Computed values

cubic Sr2NiWO6 by DFT (PBEsol) -> largest local magnetic moment (spin contribution) 1.607 μB; vs measured: Sr2NiWO6 (tetragonal B-site ordered double perovskite, I4/m): ordered moment = 1.9 μB (for Ni, 1.5 K, neutron powder diffraction)